Computed values

MACE-MPA-0 (machine-learned potential) predicts that PbGeSi8 (Cm) has a cell volume per atom of 22.5 Å3/atom. RPBE predicts that the (100) surface of Nb2CN (C2/m) (6.7 Å film) (remark: doubtful: it includes the strain energy of another functional's geometry) has a surface energy γ of 1.27 J m⁻². SCAN predicts that V(Al)⁰ in galaxite (MnAl₂O₄) (supercell of 28 atoms) (remark: doubtful) has a total magnetic moment per cell of 0.003 μ_B and a largest on-site spin moment of 3.985 μ_B. PW91 gives V(Ga)⁰ (site 3 of 3) in AlGa₃O₆ (Cm) (30-atom host supercell, chemical potentials taken from the elemental phases) (remark: doubtful: it includes the strain energy of another functional's geometry) an energy of formation of 8.76 eV. PBE gives the (110) surface of V (Im-3m) (6.4 Å film) a surface energy γ of 2.41 J m⁻². Measurements on V (bcc, Im-3m) find a mean surface energy of 2.5 J/m². LDA gives the (100) surface plane of Nb₂MoN₃ (Cmcm) (13.1 Å thick film) a surface energy γ of 2.89 J m⁻². SCAN predicts that the (010) surface plane of Al₂GaAs₃ (Imm2) (12.2 Å thick film) (remark: doubtful: it includes the strain energy of another functional's geometry) has a surface energy γ of 0.90 J m⁻². PBE predicts that AgAl (P-3m1) has a cell volume per atom of 17.1 Å3/atom. Measurements on AgAl (R-3m) find a volume of 17.18 Å³/atom (diffraction). LDA predicts that AgNiSn₂ (P-3m1) has a cell volume per atom of 18.9 Å3/atom. PBE predicts that the (10-11) surface plane of Cu₄Al (R-3m) (9.2 Å thick film) has a mean nearest-neighbour distance of 2.498 Å, a film thickness (nucleus to nucleus) of 7.995 Å and a smallest interatomic separation of 2.484 Å. rVV10 predicts that the (100) surface plane of WMo (Cmmm) (9.5 Å thick film) has a N(E) within ~0.2 eV of E_F of 1.045 states/eV per atom. r2SCAN predicts that Y2Sc2Si2O9F (P1) (middle pair) (remark: doubtful: it includes the strain energy of another functional's geometry) has a pair interaction energy (negative = attractive) of 0.325 eV.